First-principles data

Crystal; Symmetry; Functional; Remark; Result; experiment
K4Ge(P2S6)2; C2/c; HSEsol; -; "cell parameter a 12.169 Å; lattice parameter b 7.903 Å; unit-cell parameter c 23.167 Å; beta 100.48 deg"; -
szomolnokite (FeSO₄·H₂O); -; MS2; -; "cell parameter a 7.014 Å; lattice parameter b 7.645 Å; unit-cell parameter c 7.631 Å; beta 115.71 deg"; a = 7.04, b = 7.576, c = 7.745 Å (single crystal, 113 K, single-crystal XRD, on the paper's own axes)
rock-salt HPd; -; HSEsol; -; cell parameter a 4.053 Å; a = 4.11 Å (β, NaCl type, extrapolated to stoichiometric HPd)
cubic Co₂FeSi; Fm3̄m; optB86b-vdW; -; cell parameter a 5.590 Å; a = 5.647 Å (L2_1 full-Heusler)
chalcopyrite CdGeP2; I-42d; PBE+D3; -; "cell parameter a 5.736 Å; unit-cell parameter c 10.813 Å"; a = 5.741, c = 10.775 Å (chalcopyrite, 298 K)
K2Mn(SO4)2·2H2O; P-1; PBE+D3; D3 may have made this false; "cell parameter a 6.550 Å; lattice parameter b 7.356 Å; unit-cell parameter c 10.719 Å; interaxial angle alpha 72.66 deg; beta 74.25 deg; unit cell angle ∠(a, b) 69.63 deg"; -
Tl4CdI6; P4/mnc; HSE06; -; "cell parameter a 9.437 Å; unit-cell parameter c 9.913 Å"; a = 9.231, c = 9.595 Å (293 K, diffraction)
monoclinic HI₃O₉Sr; P2₁/c; rev-vdW-DF2; -; "cell parameter a 7.050 Å; lattice parameter b 15.953 Å; unit-cell parameter c 7.329 Å; beta 93.35 deg"; -
cubic AgBr₆Cs₂Tl; Fm3̄m; r²SCAN+rVV10; -; cell parameter a 11.046 Å; a = 11.08 Å
α-CsCl; Pm-3m; revPBE; -; cell parameter a 4.346 Å; a = 4.12 Å (cubic CsCl type, quoted experimental value)
orthorhombic AsCuPbS₃; Pmn2₁; revPBE; -; "cell parameter a 7.743 Å; lattice parameter b 8.389 Å; unit-cell parameter c 9.320 Å"; a = 7.636, b = 8.081, c = 8.747 Å (diffraction, on the paper's own axes)
monoclinic Hg₃Te₄Tl₂; C2/c; optB88-vdW; -; "cell parameter a 12.935 Å; lattice parameter b 7.537 Å; unit-cell parameter c 14.054 Å; beta 118.05 deg"; -
triclinic CuO₄W; -; revTPSS; -; "cell parameter a 4.739 Å; lattice parameter b 4.885 Å; unit-cell parameter c 5.893 Å; interaxial angle alpha 87.71 deg; beta 82.06 deg; unit cell angle ∠(a, b) 86.95 deg"; a = 4.709, b = 5.845, c = 4.884 Å (triclinic cuproscheelite, powder x-ray diffraction, on the paper's own axes)
AlO₃Sc perovskite; Pnma; r²SCANh; -; "cell parameter a 5.212 Å; lattice parameter b 7.193 Å; unit-cell parameter c 4.917 Å"; a = 5.231, b = 7.2, c = 4.936 Å (293 K, diffraction, on the paper's own axes)
alpha-Bi₂Mg₃; -; BLYP; -; "cell parameter a 4.769 Å; unit-cell parameter c 7.622 Å"; a = 4.68 Å (α hP5)
HgSb4S8; C2/c; MS2; -; "cell parameter a 21.895 Å; lattice parameter b 3.938 Å; unit-cell parameter c 30.376 Å; beta 103.80 deg"; -
cubic Al₂₀LaTi₂; Fd3̄m; revPBE; -; cell parameter a 14.830 Å; a = 14.771 Å (298 K, diffraction)
cubic Laves phase HfZn₂; -; BLYP; -; cell parameter a 7.460 Å; a = 7.32 Å (diffraction)
chalcopyrite AgAlSe₂; -; HSE06+D3; -; "cell parameter a 5.928 Å; unit-cell parameter c 10.773 Å"; a = 5.95, c = 10.75 Å (chalcopyrite)
rutile F₂Mg; P4₂/mnm; RPBE; -; "cell parameter a 4.779 Å; unit-cell parameter c 3.134 Å"; a = 4.62 Å (tP6)
zinc-blende CdTe; -; HSE06; -; cell parameter a 6.573 Å; a = 6.477 Å
tetragonal Ag₂Sc; I4/mmm; optB88-vdW; -; "cell parameter a 3.555 Å; unit-cell parameter c 8.901 Å"; a = 3.519, c = 8.992 Å (MoSi2 type)
monoclinic I₅LaO₁₆V; P2₁/c; r²SCANh; -; "cell parameter a 7.505 Å; lattice parameter b 18.068 Å; unit-cell parameter c 12.662 Å; beta 124.23 deg"; -
LiCrGe2O6; P21/c; vdW-DF3-opt2; -; "cell parameter a 9.605 Å; lattice parameter b 8.717 Å; unit-cell parameter c 5.335 Å; beta 103.08 deg"; a = 9.792, b = 8.715, c = 5.335 Å (monoclinic pyroxene, low-temperature, 2 K, neutron powder diffraction, on the paper's own axes)
NiSO4; Cmcm; optB86b-vdW; -; "cell parameter a 5.192 Å; lattice parameter b 7.831 Å; unit-cell parameter c 6.260 Å"; a = 5.155, b = 7.842, c = 6.338 Å (diffraction, on the paper's own axes)
monoclinic CsLaO₁₂P₄; P2₁; HSE06; -; "cell parameter a 7.271 Å; lattice parameter b 9.343 Å; unit-cell parameter c 8.900 Å"; -
orthorhombic LuNiSi₃; Cmmm; AM05; -; "cell parameter a 3.855 Å; lattice parameter b 20.705 Å; unit-cell parameter c 3.837 Å"; -
wurtzite CdSe; P63mc; revPBE+D3; -; "cell parameter a 4.306 Å; unit-cell parameter c 7.039 Å"; a = 4.3, c = 7.02 Å (hexagonal, single crystal)
wurtzite OZn; P6₃mc; revPBE+D3; -; "cell parameter a 3.256 Å; unit-cell parameter c 5.262 Å"; a = 3.249, c = 5.207 Å (wurtzite, 300 K)
monoclinic B₃NaO₅; P2₁/c; optB86b-vdW; -; "cell parameter a 8.869 Å; lattice parameter b 11.133 Å; unit-cell parameter c 12.125 Å; beta 89.78 deg"; -
orthorhombic BaBr2; Pnma; optB88-vdW; -; "cell parameter a 8.261 Å; lattice parameter b 4.949 Å; unit-cell parameter c 9.958 Å"; a = 8.276, b = 4.956, c = 9.919 Å (quoted from Brackett et al., on the paper's own axes)
hexagonal LuMnO₃; P6₃cm; BEEF-vdW; -; "cell parameter a 6.100 Å; unit-cell parameter c 11.508 Å"; a = 6.046, c = 11.367 Å (300 K, neutron powder diffraction)